Calculated properties

Q: What does PBEsol give for GaCrO3 (space group No. 155) (+2.25% equibiaxial strain in (0001)) (remark: doubtful)?
A: The directionally averaged hole effective mass (harmonic mean) is 3.457 m₀.

Task: estimate the r2SCAN result for InScN2 (space group No. 166) (+3% equibiaxial strain in (11-20)).
Answer: atomic volume 12.5 Å^3/atom

Task: estimate the PBE result for AlCo2Ta (space group No. 123).
Answer: formation energy per atom -0.38 eV/atom

Task: estimate the PET-OMat-S (machine-learned potential) result for Pb2CGe (space group No. 160) (remark: without LO-TO splitting).
Answer: highest optical phonon frequency at Γ 414 cm^-1

Q: What does HSEsol give for 2H-GaAgO2 (space group No. 194)?
A: The computed band gap is 2.06 eV.
When GaAgO2 (R-3m) is measured, the optical gap is 2.4 eV (powder, optical onset).

Q: What does r2SCAN give for karrooite (Ti2MgO5) (-2% equibiaxial strain in (100)) (remark: doubtful)?
A: The directionally averaged hole effective mass (harmonic mean) is 1.013 m₀.

Q: What does PBE give for Zn2CoTe3 (space group No. 44) (lattice fixed to that of MnZn2Te3)?
A: The total magnetic moment per atom is 0.47 μB per atom.

Task: estimate the PBEsol result for AlY3N4 (space group No. 65) (ordered Imma structure).
Answer: energy relative to the ordered Cmmm structure 0.000 meV atom⁻¹

Q: What does GFN1-xTB (tight binding) give for AlB7N4P4 (space group No. 25)?
A: The atomic volume is 12.7 Å^3/atom.

Task: estimate the EAM (force field) result for B2 FeTi (+2.4% equibiaxial strain in (001)) (remark: without LO-TO splitting).
Answer: highest optical phonon frequency at Γ 264 cm^-1

Q: What does MACE-MPA-0 (machine-learned potential) give for SiO2 (space group No. 46) (+1.5% equibiaxial strain in (100))?
A: The atomic volume is 18.8 Å^3/atom.
When unstrained SiO2 (P3221) is measured, the volume is 12.56 Å³/atom (diffraction).

Task: estimate the PET-OMAD-S (machine-learned potential) result for NiCo3Si4 (space group No. 146) (+2% equibiaxial strain in (11-20), other strain components zero).
Answer: elastic strain energy 12.97 meV atom⁻¹ and mean in-plane stress σ_∥ (positive = tensile) 9.251 GPa